Computed values

ordered Hf0.5Zr0.5O2 (space group Pc, monoclinic) | PBEsol | shortest interatomic distance 2.026 Å
Sn3PtS8 (space group P-1), Sb substituting for S (site 1 of 4), 1 in 16 | PBE+D3(BJ) | cell parameter a 3.657 Å | cell length b 6.315 Å | lattice parameter c 11.78 Å | average nearest-neighbor distance at the 3-coordinate dopant site 2.926 Å | volume change per atom 1.245 %
ordered AlP0.4As0.6 (space group R3m, rhombohedral), (11-20) slab, 8.0 Å film | PBE | surface energy per unit area 0.75 J/m²
hafnium monosilicide (HfSi) (space group P63/mmc, hexagonal) | PET-OMAD-S (machine-learned potential) | ΔH_f -0.49 eV per atom [observed: HfSi (Pnma): formation enthalpy -142 kJ/mol, or -0.737 eV/atom (298 K)]
CuNi3Sn2, (001)-oriented slab, about 13 Å thick ({001} on the underlying tetragonal axes), with Si for the outermost Sn | LDA | density of states within about 0.2 eV of the Fermi energy 0.537 states/eV per atom
ordered Ga0.5Al0.5Bi (space group P3m1, trigonal), silicon on the gallium site (Si_Ga), under +2% of biaxial strain in the (0001) plane, 25% Si | PBEsol | density of states within about 0.4 eV of the Fermi energy 0.208 states/eV per atom
KYS2 (space group R-3m, rhombohedral), (11-20) slab, 8.1 Å film | r2SCAN+D3(BJ) | EA 2.02 eV
LaYCu2Sb4 (space group P4mm), neutral La vacancy, 32-atom cell | PBEsol | average displacement of first-nearest-neighbor atoms away from the defect site -0.061 Å | largest host-atom relaxation distance 0.175 Å
Al4Sb3N (space group P-43m, cubic) | PBEsol (remark: doubtful) | density of states within about 0.4 eV of the Fermi energy 0.320 states/eV per atom
gallium(II) sulfide (GaS) (space group R-3m, rhombohedral), 2D sheet, 1 layer | LDA | ionisation energy 6.45 eV [observed: GaS (P63/mmc): ionisation energy 6.5 eV]
PtPdSi2 (space group Pmc21, orthorhombic), (010) slab, 12.1 Å film | PBE | density of states within about 0.2 eV of the Fermi energy 0.480 states/eV per atom
scheelite-type PWO (space group I41/a, tetragonal), phosphorus on the oxygen site (P_O), 1 in 16 | PBE0 (remark: doubtful) | computed largest energy gap near the Fermi level 1.839 eV [observed: undoped PbWO4 (scheelite, I41/a): band gap 3.9 eV]
paraelectric antimony sulfide iodide (space group Pnma, orthorhombic), germanium on the antimony site (Ge_Sb), 1 in 8 | r2SCAN+D3(BJ) | cell spin magnetic moment 0.999 μ_B | maximum site-projected spin moment 0.223 μ_B
InGaSb2 (space group Pmn21), (100) surface, 8.9 Å film | r2SCAN+D4 | ionisation energy 4.98 eV
Sn4In3SbSe10 (space group Pm) | PET-OMat-S (machine-learned potential) | Γ-point frequency of the computational cell's topmost phonon branch 169.5 1/cm | mixing energy relative to Sn2Sb2Se5 and Sn2In2Se5 in the Cm structure 3.606 meV per atom
MoSSe, sheet | BLYP | ionisation energy 5.39 eV
zincblende indium bismuthide, (110) slab, 11.8 Å film | optB88-vdW | ionisation energy 4.22 eV
LiFeP (space group P4/nmm, tetragonal), (100) slab, 7.4 Å film | PBE (remark: doubtful) | surface energy per unit area 1.64 J/m²
ordered W0.5Mo0.5Te2 (space group Pmma, orthorhombic), 2D sheet, 2 layers | r2SCAN | EA 3.79 eV
MoSi2C3 (space group Imm2, orthorhombic) | PET-OMat-S (machine-learned potential) | lowest zone-center optical phonon frequency (negative if imaginary) 150.3 1/cm
selenium (Se) (space group Cmmm, orthorhombic) | PBE | mean atomic volume 22.7 Å^3/atom [observed: Se (P21/c): volume 30.28 Å³/atom (diffraction)]
TiVO4 (space group Cmmm, orthorhombic), (100) slab, 6.4 Å film | PBE | magnetic moment 0.17 Bohr magnetons per atom
VNbSe4 (space group P21/c, monoclinic), (001) slab, 11.5 Å film | HSE06 (remark: doubtful: this k-mesh is coarse for a metal) | workfunction 5.20 eV
ZrTi3Nb2N6 (space group P4/mmm, tetragonal) | PBEsol | density of states within about 0.4 eV of the Fermi energy 0.427 states/eV per atom